When Ta2Nb4C3N3 (space group P3m1) is calculated with HSE, the cell volume per atom is 10.7 Å3/atom.

When AlB2N3 (space group Cmc21) (under an applied pressure of 8 GPa) is calculated with GGA-PBEsol, the cell volume per atom is 7.0 Å3/atom.

We ran SevenNet-l3i5 (machine-learned potential) on Rb2AgAlCl6 (space group Fm-3m) and found that its cell volume per atom is 26.8 Å3/atom.

When SrO (space group P63mc) is calculated with rigid-ion Morse (force field), the cell volume per atom is 22.9 Å3/atom. In experiments on SrO (Fm-3m), the volume is 14.99 Å³/atom (diffraction).

We ran WC on TaMo5 (space group P2/m) (+1% uniaxial deformation along [100]) and found that its cell volume per atom is 15.9 Å3/atom.

We ran HISS on Ti2PdNiZn2In2 (space group P-4m2) and found that its cell volume per atom is 15.6 Å3/atom.

We ran LDA on NiAs-type NbS (space group P63/mmc) (-1.5% isotropic strain within the (10-10) plane) and found that its cell volume per atom is 14.9 Å3/atom. As measured, unstrained NbS (P63/mmc) has a volume of 15.42 Å³/atom (diffraction).

We ran rVV10 on TaS2 (space group R-3m) and found that its cell volume per atom is 20.3 Å3/atom. When TaS2 (Fmm2) is measured, the volume is 35.06 Å³/atom (diffraction).

When MgCu2InGaS5 (space group Cm) is calculated with GGA-PBEsol, the cell volume per atom is 20.0 Å3/atom.

When NbMo2 (space group Fd-3m) is calculated with r²SCAN, the cell volume per atom is 17.1 Å3/atom.

We ran LDA on LaAuO (space group P4/nmm) and found that its cell volume per atom is 19.3 Å3/atom.

When NiAu2In (space group P4/mmm) is calculated with vdW-DF-C09, the cell volume per atom is 16.4 Å3/atom.

When TiGe2O6 (space group P-31m) is calculated with r²SCAN, the cell volume per atom is 9.6 Å3/atom.

When skippenite (Bi2Se2Te) (space group R-3m) is calculated with BLYP+D3(BJ), the cell volume per atom is 30.4 Å3/atom. As measured, it has a volume of 29.43 Å³/atom (diffraction).

When Y2CrN (space group R-3m) is calculated with SevenNet-l3i5 (machine-learned potential), the cell volume per atom is 20.2 Å3/atom.

We ran HSEsol on NiAg5 (space group Cmmm) and found that its cell volume per atom is 15.7 Å3/atom.

When PtIr (space group Pmmn) is calculated with SCAN, the cell volume per atom is 14.2 Å3/atom.

When ordered PbS0.5Se0.5 (space group R-3m) is calculated with MS0, the cell volume per atom is 27.8 Å3/atom.

We ran revPBE0 on antiferroelectric KCN and found that its cell volume per atom is 24.5 Å3/atom.

We ran r²SCAN on LuNbS2O2 (space group C2) and found that its cell volume per atom is 16.9 Å3/atom.

When ordered Ga0.125Al0.875N (space group Cmmm) (+1% isotropic strain within the (001) plane) is calculated with r²SCAN, the cell volume per atom is 8.5 Å3/atom.

We ran HSE on RuPb2 (space group I4/mcm) and found that its cell volume per atom is 21.4 Å3/atom.

When SnPbSi2O8 (space group Cmm2) is calculated with PET-MAD-S 1.6 (machine-learned potential), the cell volume per atom is 10.2 Å3/atom.

We ran SG4 on HfSe2 (space group Fddd) and found that its cell volume per atom is 24.7 Å3/atom.

When ordered Sn0.5Ge0.5 (space group R-3m) (under an applied pressure of 1 GPa) is calculated with PET-MAD-S 1.6 (machine-learned potential), the cell volume per atom is 28.9 Å3/atom.

When In3Zn (space group Pm-3m) is calculated with TM, the cell volume per atom is 22.1 Å3/atom.

We ran LDA on Co3Ir3Ni2Si4 (space group I-42m) and found that its cell volume per atom is 12.8 Å3/atom.

We ran GGA-PBEsol on Pt4Ag (space group C2/m) and found that its cell volume per atom is 15.3 Å3/atom.

When ScCo4Zn (space group F-43m) is calculated with PET-OMat-S (machine-learned potential), the cell volume per atom is 13.0 Å3/atom.

When Ni2AuGa (space group P4/mmm) (-1.2% isotropic strain within the (001) plane) is calculated with WC, the cell volume per atom is 12.9 Å3/atom.

When Au2SiS3 (space group Cc) is calculated with vdW-DF3-opt1, the cell volume per atom is 20.6 Å3/atom.

We ran GGA-PBEsol on NiPt3Cu8 (space group P-3m1) and found that its cell volume per atom is 12.4 Å3/atom.